First-principles data

K<sub>3</sub>EuBi<sub>2</sub>S<sub>6</sub> (potassium europium bismuth sulfide) in #12 by GGA-PBEsol -> mean atomic volume 27 A^3/atom
Ge3Bi2SeTe5 in R3m by vdW-DF3-opt1 -> mean atomic volume 29 A^3/atom
intermetallic TaPt<sub>8</sub> in #139 by optB88-vdW -> mean atomic volume 16 A^3/atom
intermetallic CaBe in #51 by GGA-PBEsol -> mean atomic volume 24 A^3/atom
Ti3NbAl4 in Pm by r2SCAN-L -> mean atomic volume 16 A^3/atom
silicon in #12, +3% biaxial strain in the (001) plane by SCC-DFTB (tight binding) -> mean atomic volume 22 A^3/atom [observed: unstrained Si (Fd-3m): volume 20.02 Å³/atom (298 K, diffraction)]
BaIr2BAs in I4mm by r2SCAN-L -> mean atomic volume 20 A^3/atom
Ga2SiTe in I-42d by DFT-LDA -> mean atomic volume 25 A^3/atom